isotropic Eliashberg theory in r2SCAN gives Ca1 Ge1 Rh1 (P4/nmm) (spin-orbit: if heavy) a superconducting temperature by isotropic Eliashberg theory of 0.0 K.

r2SCAN gives Ag1 Cu1 Si1 Te4 Zn1 (I-4) a volume of 28.2 Å³ per atom.

isotropic Eliashberg theory in r2SCAN gives Ge2 Ho1 Rh2 (I4/mmm) a superconducting temperature by isotropic Eliashberg theory in r2SCAN of 0.4 K.

HSE06 predicts that delafossite copper(I) ferrite (R-3m) has a highest vibration at Γ, without the longitudinal shift, in HSE06 of 697 cm⁻¹, a scattering efficiency of the strongest Raman line above 50 cm⁻¹ in HSE06 of 984.3 10⁻⁹ per cm and steradian, a scattering efficiency of all the Raman lines above 50 cm⁻¹, longitudinal ones aside, in HSE06 of 1284.0 10⁻⁹ per cm and steradian, a share of the strongest Raman line in the spectrum's area, in HSE06 of 77 % and a frequency of the strongest Raman line in HSE06 of 697 cm⁻¹. In the lab, it shows a highest zone-centre phonon of 692.3 cm⁻¹ (rhombohedral delafossite, single crystal, Raman spectroscopy).